Computed values

compound  symmetry  experimental value  method  cell volume per atom [Å³ per atom]
SnO2  P6422  SnO2 (P42/mnm): volume = 11.92 Å³/atom (diffraction)  PBEsol+D3  22.4